First-principles data

Calculations on Zr5TaC4 (P3m1) (external pressure of 1.5 GPa) with PBE yield a volume of 15.3 Å³/atom.
Measurements on SiP2 (Pa-3) find a volume of 15.28 Å³/atom (diffraction). With MACE-MPA-0 (machine-learned potential), we obtain for pyrite-type SiP2 (Pa-3) a volume of 15.8 Å³/atom.
With SevenNet-0 (machine-learned potential), we obtain for LiAuF6 (R-3) (-1.6% biaxial strain in the (0001) plane) a volume of 13.2 Å³/atom.
Calculations on Pt2Ni3 (I4/mmm) with PBE yield a volume of 12.9 Å³/atom.
In experiments on GaN (P63mc), the volume is 11.52 Å³/atom (diffraction). Calculations on zinc-blende GaN (F-43m) with PBEsol yield a volume of 11.4 Å³/atom.
With PBEsol, we obtain for LaYRu6Si4 (Pmmm) (biaxially strained by -2% in the (010) plane) a volume of 15.7 Å³/atom.
As measured, unstrained ZnS (8-layer polytype, P63mc) has a volume of 19.71 Å³/atom (diffraction). Calculations on 8H-ZnS (uniaxially strained by +2% along [0001]) with r2SCAN yield a volume of 19.8 Å³/atom.
Experiment gives unstrained Ti4AlN3 (P63/mmc) a volume of 11.33 Å³/atom (diffraction). With PET-MAD-S 1.6 (machine-learned potential), we obtain for Ti4AlN3 (P63/mmc) (uniaxially strained by -2.4% along [11-20]) a volume of 11.1 Å³/atom.
Calculations on cubic Li3Bi (Fm-3m) (-1.5% uniaxial strain along [111]) with PBE+D3(BJ) yield a volume of 17.4 Å³/atom.
Calculations on Au3Cu4 (Imm2) (biaxially strained by +1% in the (001) plane) with PBEsol yield a volume of 13.9 Å³/atom.
With Stillinger-Weber (force field), we obtain for HgZnSe2 (P63mc) a volume of 25.3 Å³/atom.
With PBE+U, we obtain for Rb2K2Ni3O6 (C2/m) a volume of 17.7 Å³/atom.
Calculations on Cd3S2Se (P3m1) (biaxially strained by -1% in the (0001) plane) with Stillinger-Weber (force field) yield a volume of 25.4 Å³/atom.
With PBE, we obtain for MoGeSi (Cmcm) (biaxially strained by +1% in the (010) plane) a volume of 14.7 Å³/atom.
Measurements on Ta2O5 (Pmmm) find a volume of 12.73 Å³/atom (diffraction). With MACE-MPA-0 (machine-learned potential), we obtain for Ta2O5 (Pmmn) a volume of 14.2 Å³/atom.
Calculations on CdZnAsI (P3m1) with PBEsol+D3(BJ) yield a volume of 27.7 Å³/atom.
Experiment gives TaSi2 (P6422) a volume of 14.47 Å³/atom (diffraction). Calculations on TaSi2 (Cmcm) with PBE yield a volume of 15.2 Å³/atom.
With PBE, we obtain for Pb2SSe (P-4m2) a volume of 38.8 Å³/atom.
In experiments on unstrained GaAs (F-43m), the volume is 22.59 Å³/atom (diffraction). Calculations on WZ GaAs (uniaxially strained by -1.5% along [11-20]) with PET-MAD-S 1.6 (machine-learned potential) yield a volume of 22.6 Å³/atom.
In experiments on GeO2 (P42/mnm), the volume is 9.26 Å³/atom (diffraction). Calculations on GeO2 (C2) with MACE-MPA-0 (machine-learned potential) yield a volume of 20.2 Å³/atom.
With LDA, we obtain for Mn6AuZnN2 (P4/mmm) a volume of 10.5 Å³/atom.
With PET-MAD-S 1.6 (machine-learned potential), we obtain for Y3Sc2AlN6 (Cm) a volume of 12.6 Å³/atom.
With PBE, we obtain for half-Heusler TiCoAs (F-43m) (external pressure of 2.5 GPa) a volume of 14.5 Å³/atom.
With PBE, we obtain for MnCrGa2 (Fm-3m) a volume of 13.5 Å³/atom.